Simulation summary

Task: estimate the EAM (force field) result for tetragonal Al3Zr (under an applied pressure of 5 GPa).
Answer: volume 17 Å³/atom
In experiments on Al3Zr (I4/mmm) at ambient pressure, the volume is 17.34 Å³/atom (diffraction).

Q: What does DFT-r2SCAN give for RuGa3 (space group P42/mnm)?
A: The volume is 18 Å³/atom.
Measurements on it find a volume of 17.56 Å³/atom (diffraction).

Task: estimate the rev-vdW-DF2 result for SnS (space group P63mc) (remark: doubtful).
Answer: volume 26 Å³/atom
When SnS (Pnma) is measured, the volume is 24.54 Å³/atom (diffraction).

Task: estimate the DFT-PBE result for InSrLi3Te4 (space group P-43m).
Answer: volume 34 Å³/atom